Calculations on a (100)-oriented surface of barium lanthanum iron oxide (BaLaFeO₄) [I4mm, tetragonal] (3.8 Å thick layer) with HSE06 yield a maximum local spin moment of 3.894 μB.
With SCAN, we obtain for a molybdenum-for-aluminum substitution in Rh2O3(II)-type Al₂O₃ (doped with 12.5% molybdenum) (remark: doubtful: differences from other cells or methods may come from unequal k-meshes, smearings or other settings) a maximum local spin moment of 2.480 μB.
With r²SCAN+rVV10, we obtain for Mn substituting for Zn in Ba2ZnO3 [C2/c] (1 in 4) (remark: doubtful: differences from other cells or methods may come from unequal k-meshes, smearings or other settings) a maximum local spin moment of 3.994 μB.
With r2SCAN, we obtain for a (001) thin film of calcium magnesium sulfide (CaMgS₂) (about 8 Å thick, orientation given in the ordered crystal's axes, with manganese in place of the outermost magnesium) a maximum local spin moment of 4.411 μB.
With r2SCAN, we obtain for Na₂SVO₄F₃ [P1̄, triclinic] a maximum local spin moment of 1.628 μB.
With r2SCAN, we obtain for an intermetallic VPd₃(111) slab [Pm3̄m, cubic] (4.4 Å thick layer) a maximum local spin moment of 2.041 μB.
Calculations on a (010)-oriented surface of barium calcium iron nitride (BaCaFeN₂) [C2/m, monoclinic] (4.9 Å thick layer) with HSE06 (remark: not the ground state) yield a maximum local spin moment of 2.292 μB.
Calculations on magnesium nickel bromide (Mg₂NiBr₆) [C2/m, monoclinic] with LDA (VWN) yield a maximum local spin moment of 1.357 μB.
Calculations on an oxygen-for-fluorine substitution in cubic perovskite FeKF₃ (doped with 4.17% oxygen) with PBEsol (remark: doubtful: the result may have an error that comes from the set-up or the analysis) yield a maximum local spin moment of 3.566 μB.
With r2SCAN, we obtain for a Pr₂NBi(100) slab [P4/nmm, tetragonal] (4.6 Å thick layer) (remark: doubtful: the result may have an error that comes from the set-up or the analysis) a maximum local spin moment of 1.948 μB.
Calculations on a neutral N vacancy (2-fold site) in BaN3Cl [P21/m] (30-atom cell) with r²SCAN+rVV10 (remark: doubtful: the result may have an error that comes from the set-up or the analysis) yield a maximum local spin moment of 0.177 μB.
Experimentally, Ta2NiO6 (P42/mnm) has an ordered moment of 1.6 μB (for Ni, 1.5 K, neutron powder diffraction). With LDA, we obtain for trirutile-type Ta₂NiO₆ a maximum local spin moment of 1.521 μB.
Calculations on nickel fluoride (NiF₃) [R3̄, rhombohedral] with PBEsol yield a maximum local spin moment of 1.332 μB.
With PBEsol, we obtain for CrGaF4 [C2/c] a maximum local spin moment of 2.502 μB.
With ωB97X, we obtain for gadolinium oxide (Gd₂O₃) [C2/m, monoclinic] a maximum local spin moment of 6.831 μB.
With HSE03, we obtain for HfCrCN [P3m1, trigonal] a maximum local spin moment of 2.693 μB.
With vdW-DF-cx, we obtain for cesium chromium sulfide (CsCr₅S₈) [C2/m, monoclinic] (remark: not the ground state) a maximum local spin moment of 3.079 μB.
Calculations on a two-dimensional (2D) nanosheet of chromium aluminum selenide (CrAlSe₃) [Cmc2₁, orthorhombic] (N = 2 layers) with MVS yield a maximum local spin moment of 3.248 μB.
Calculations on a ReTl₂Cl₂Br₄(001) slab [C2/m, monoclinic] (11.8 Å thick layer) with PBEsol (remark: not the ground state) yield a maximum local spin moment of 1.840 μB.
With OFR2, we obtain for Cu2NiSnO4 [P2/m] a maximum local spin moment of 1.559 μB.
Calculations on an intermetallic Zr₃Fe(110) slab [P4/mmm, tetragonal] (6.8 Å thick layer) with r2SCAN (remark: doubtful) yield a maximum local spin moment of 1.918 μB.
Calculations on a (100)-oriented surface of rubidium nickel bromide (Rb₂NiBr₅) [I4mm, tetragonal] (14.9 Å thick layer) with r²SCAN+rVV10 yield a maximum local spin moment of 0.935 μB.
Calculations on barium manganese tin oxide (Ba₃MnSn₂O₉) [P3̄m1, trigonal] with PBEsol+U yield a maximum local spin moment of 3.031 μB.
With SCAN, we obtain for intermetallic Mn₂CoAl [F4̄3m, cubic] a maximum local spin moment of 3.585 μB.